Crystal  Symmetry  measured  Functional  Volume per atom [Å^3/atom]
AgCsF3  I4/mcm, tetragonal  volume 17.94 Å³/atom (diffraction)  r2SCAN  18
VNaCs2O4  P21/m, monoclinic  volume 20.14 Å³/atom (diffraction)  r2SCAN  19
HgAl2S4  Fd-3m  HgAl2S4 (I-4): volume 22.07 Å³/atom (diffraction)  r2SCAN  20
InSbS4  P2/m, monoclinic  -  r2SCAN+rVV10  23
BaS4O13  C2/c, monoclinic  -  r2SCAN  15
Sb8Se3  R-3m, rhombohedral  -  r2SCAN+rVV10  29
LaFeN2  P3121  -  r2SCAN  15
RbLiO  Pnma  volume 17.11 Å³/atom (diffraction)  r2SCAN  17
NaKS  Pnma, orthorhombic  -  r2SCAN  25
VBaTeO6  P-31c, trigonal  -  r2SCAN  15
CuNa2F4  P21/c, monoclinic  volume 12.26 Å³/atom (diffraction)  r2SCAN  12
PdBiSbO6  P312, trigonal  -  r2SCAN  13
Ga2Te5  C2/m  -  r2SCAN+rVV10  32
Gd3Bi2O8  Cm  -  r2SCAN  16
FeAgS2  I-42d, tetragonal  volume 20.62 Å³/atom (diffraction)  r2SCAN  21
cubic RbNiF3  Pm-3m  RbNiF3 (P63/mmc): volume 14.10 Å³/atom (diffraction)  r2SCAN+U  14
hexagonal LiKSO4  -  volume 14.12 Å³/atom (diffraction)  r2SCAN  14
TiGaInF6  C2, monoclinic  -  r2SCAN+U+rVV10  17
CoNa4O4  P-1, triclinic  -  r2SCAN+U  13
ordered CdTe0.8Se0.2  P3m1, trigonal  -  r2SCAN+rVV10  33
Bi3YO6  R-3, rhombohedral  -  r2SCAN  17
In2AgSbTe2  I-4m2, tetragonal  -  r2SCAN+rVV10  34
RhTe  P63/mmc, hexagonal  volume 19.51 Å³/atom (diffraction)  r2SCAN  20
defect chalcopyrite CdGa2Se4  I-4  volume 25.28 Å³/atom (diffraction)  r2SCAN+rVV10  26